{"formula": "ordered Ge1.5Si1.5N4", "sg": "R-3m, #166", "xc": "DFT-PBE", "lattice constant a [Å]": 5.704, "lattice constant c [Å]": 13.96, "density [g/cm³]": 5.244, "mean distance to the nearest neighbour [Å]": 1.853, "mean distance from Ge to its 6 nearest neighbours [Å]": 1.995}
{"formula": "MgPb", "sg": "Pmma, #51", "xc": "DFT-PBEsol", "lattice constant a [Å]": 5.327, "lattice constant b [Å]": 3.536, "lattice constant c [Å]": 5.327, "density [g/cm³]": 7.661, "mean distance to the nearest neighbour [Å]": 3.196, "shortest distance between two atoms [Å]": 3.196}
{"formula": "Hf4CrN5", "sg": "I4/m", "case": "C substituting for N (next to 2 Cr and 4 Hf), 1 in 15", "xc": "DFT-PBEsol", "lattice constant a [Å]": 7.004, "lattice constant c [Å]": 4.455, "mean distance from the doped site to its 6 nearest neighbours [Å]": 2.193, "change in volume per atom [%]": 0.432}
{"formula": "Co3NiSi8", "sg": "Cmmm, #65", "case": "Au_Co defect (site 2 of 2), substitution level 1/6", "xc": "DFT-PBEsol", "lattice constant a [Å]": 7.615, "lattice constant b [Å]": 10.82, "lattice constant c [Å]": 3.810, "mean distance from the doped site to its 8 nearest neighbours [Å]": 2.490, "change in volume per atom [%]": 4.203}
{"formula": "InGa3P3As", "sg": "P1", "xc": "DFT-r2SCAN", "lattice constant a [Å]": 3.966, "lattice constant b [Å]": 6.883, "lattice constant c [Å]": 6.886}
{"formula": "ordered Ta0.5Nb0.5Ru3", "sg": "P4/mmm, #123", "case": "Ag_Ru defect (next to 8 Ru and 4 Ta), substitution level 1/24", "xc": "DFT-r2SCAN", "lattice constant a [Å]": 3.890, "lattice constant c [Å]": 7.737, "mean distance from the doped site to its 12 nearest neighbours [Å]": 2.790, "change in volume per atom [%]": 0.518}
{"formula": "ordered Ge0.5Si0.5O2", "sg": "P21212, #18", "xc": "DFT-PBE", "lattice constant a [Å]": 4.236, "lattice constant b [Å]": 4.682, "lattice constant c [Å]": 5.255}
{"formula": "ordered Ta0.5Nb0.5N", "sg": "P-6m2, #187", "xc": "DFT-PBE", "lattice constant a [Å]": 2.956, "lattice constant c [Å]": 5.783, "density [g/cm³]": 11.45, "mean distance to the nearest neighbour [Å]": 2.235, "shortest distance between two atoms [Å]": 2.232}
{"formula": "HgZn5SeTe5", "sg": "P3m1, #156", "xc": "DFT-PBEsol", "lattice constant a [Å]": 4.277, "lattice constant c [Å]": 21.20}
{"formula": "Li5GaN2Te", "sg": "P4/mmm, #123", "case": "As_Te defect, substitution level 1/4", "xc": "DFT-PBEsol", "lattice constant a [Å]": 4.261, "lattice constant c [Å]": 7.446, "mean distance from the doped site to its 12 nearest neighbours [Å]": 2.777, "change in volume per atom [%]": -2.677}
{"formula": "Ga3AsSb2", "sg": "I-4m2, #119", "case": "Se_As defect, dopant: Se, 20%", "xc": "DFT-PBEsol", "lattice constant a [Å]": 4.247, "lattice constant c [Å]": 17.86, "mean distance from the doped site to its 4 nearest neighbours [Å]": 2.616, "change in volume per atom [%]": 1.240}
{"formula": "face-centered cubic palladium", "case": "Cu_Pd defect, dopant: Cu, 12.5%", "xc": "DFT-r2SCAN", "lattice constant a [Å]": 3.879, "mean distance from the doped site to its 12 nearest neighbours [Å]": 2.743, "change in volume per atom [%]": -2.637}
{"formula": "2H epsilon-gallium(II) selenide", "xc": "PBE+D3(BJ)", "lattice constant a [Å]": 3.776, "lattice constant c [Å]": 15.86, "experimental value": "a = 3.75, c = 15.9 Å (ε)"}
{"formula": "Si4C", "sg": "R3m", "xc": "DFT-r2SCAN", "lattice constant a [Å]": 3.529, "lattice constant c [Å]": 44.28, "density [g/cm³]": 2.595, "mean distance to the nearest neighbour [Å]": 2.093, "shortest distance between two atoms [Å]": 1.884}
{"formula": "NiBrI", "sg": "R3m, #160", "case": "Cl_Br defect, substitution level 1/8", "xc": "PBE+D3(BJ)", "lattice constant a [Å]": 3.774, "mean distance from the doped site to its 3 nearest neighbours [Å]": 2.482, "change in volume per atom [%]": -0.694}
{"formula": "WSeTe", "sg": "P-6m2, #187", "case": "Cr_W defect (next to 6 Se), substitution level 1/8", "xc": "rev-vdW-DF2", "remark": "doubtful", "lattice constant a [Å]": 3.409, "lattice constant c [Å]": 13.55, "mean distance from the doped site to its 6 nearest neighbours [Å]": 2.499, "change in volume per atom [%]": -0.845}
{"formula": "BST50 (BaSrTi2O6)", "sg": "Imm2, #44", "case": "vanadium substitutional on Ti, substitution level 1/8", "xc": "DFT-PBE", "lattice constant a [Å]": 5.658, "lattice constant b [Å]": 7.942, "lattice constant c [Å]": 5.673, "mean distance from the doped site to its 6 nearest neighbours [Å]": 1.977, "change in volume per atom [%]": -0.736}
{"formula": "TiSeTe", "sg": "P3m1, #156", "xc": "PBE+D3(BJ)", "lattice constant a [Å]": 3.577, "lattice constant c [Å]": 6.218, "density [g/cm³]": 6.132, "mean distance to the nearest neighbour [Å]": 2.607, "mean spacing of the layers [Å]": 6.218, "experimental value": "TiSeTe (CdI2 type, P-3m1): density = 5.79 g/cm³ (X-ray diffraction)"}
{"formula": "HfMoCN", "sg": "P3m1, #156", "xc": "DFT-PBEsol", "lattice constant a [Å]": 2.969, "lattice constant c [Å]": 5.731}
{"formula": "t-zirconium oxide", "xc": "DFT-PBEsol", "lattice constant a [Å]": 3.585, "lattice constant c [Å]": 5.178, "density [g/cm³]": 6.149, "mean distance to the nearest neighbour [Å]": 2.074, "mean distance from Zr to its 4 nearest neighbours [Å]": 2.074, "experimental value": "a = 5.11 Å (tetragonal, face-centred fluorite-type cell), density = 6.13 g/cm³ (tetragonal)"}
{"formula": "CoNiSi4", "sg": "R-3m", "case": "Ge substituting for Si (4-fold site), 1 in 16", "xc": "DFT-PBEsol", "lattice constant a [Å]": 3.783, "lattice constant c [Å]": 18.55, "mean distance from the doped site to its 4 nearest neighbours [Å]": 2.349, "change in volume per atom [%]": 0.989}
{"formula": "wurtzite ZnSe", "sg": "P63mc", "case": "As substituting for Se, 1 in 18", "xc": "DFT-PBEsol", "lattice constant a [Å]": 3.964, "lattice constant c [Å]": 6.555, "mean distance from the doped site to its 4 nearest neighbours [Å]": 2.384, "change in volume per atom [%]": -0.119}
{"formula": "TiMoSe4", "case": "two-dimensional crystal", "xc": "DFT-PBE", "lattice constant a [Å]": 3.374, "lattice constant b [Å]": 5.936, "mean distance to the nearest neighbour [Å]": 2.549, "height between the outermost atoms [Å]": 3.311, "mean distance from Se to its 3 nearest neighbours [Å]": 2.565}
{"formula": "Ga4AlAs4Sb", "sg": "Imm2, #44", "xc": "DFT-PBE", "lattice constant a [Å]": 4.136, "lattice constant b [Å]": 4.137, "lattice constant c [Å]": 29.09, "density [g/cm³]": 4.853, "mean distance to the nearest neighbour [Å]": 2.516, "shortest distance between two atoms [Å]": 2.495}
{"formula": "ε-cobalt monosilicide", "xc": "DFT-r2SCAN", "lattice constant a [Å]": 4.383, "density [g/cm³]": 6.864, "mean distance to the nearest neighbour [Å]": 2.294, "shortest distance between two atoms [Å]": 2.294, "experimental value": "a = 4.447 Å (FeSi type (B20), X-ray diffraction), density = 6.6 g/cm³ (cubic)"}
{"formula": "SnSSe", "sg": "P3m1, #156", "xc": "PBE+D3(BJ)", "lattice constant a [Å]": 3.747, "lattice constant c [Å]": 11.86}
{"formula": "ordered RuGe0.5Si0.5", "sg": "P4/mmm, #123", "xc": "DFT-PBEsol", "lattice constant a [Å]": 2.952, "lattice constant c [Å]": 5.934, "density [g/cm³]": 9.727, "mean distance to the nearest neighbour [Å]": 2.546, "shortest distance between two atoms [Å]": 2.531}
{"formula": "ordered Cd0.4Zn0.6S", "sg": "R3m, #160", "case": "Sb_S defect (site 1 of 5), dopant: Sb, 6.67%", "xc": "DFT-PBE", "lattice constant a [Å]": 3.983, "lattice constant c [Å]": 50.15, "mean distance from the doped site to its 4 nearest neighbours [Å]": 2.684, "change in volume per atom [%]": 2.301}
{"formula": "SrCd", "case": "(110) film, about 11 Å thick", "xc": "DFT-PBEsol", "lattice constant a [Å]": 3.978, "lattice constant b [Å]": 5.626, "mean distance to the nearest neighbour [Å]": 3.335, "height between the outermost atoms [Å]": 8.595}
{"formula": "ordered Ga0.8Al0.2P", "sg": "Imm2, #44", "xc": "DFT-PBE", "lattice constant a [Å]": 3.893, "lattice constant b [Å]": 19.46, "lattice constant c [Å]": 5.502, "density [g/cm³]": 3.671, "mean distance to the nearest neighbour [Å]": 2.381, "shortest distance between two atoms [Å]": 2.378}
{"formula": "yttrium orthoaluminate (YAlO3)", "sg": "R-3c, #167", "xc": "DFT-PBEsol", "lattice constant a [Å]": 5.257, "lattice constant c [Å]": 12.60, "density [g/cm³]": 5.417, "mean distance to the nearest neighbour [Å]": 1.956, "mean distance from Al to its 6 nearest neighbours [Å]": 1.888, "experimental value": "YAlO3 (Pnma): density = 5.37 g/cm³ (298 K, Ce-activated)"}
{"formula": "delafossite LuAgO2", "sg": "R-3m, #166", "xc": "DFT-PBEsol", "lattice constant a [Å]": 3.398, "lattice constant c [Å]": 18.50, "experimental value": "a = 3.409, c = 18.588 Å (powder XRD)"}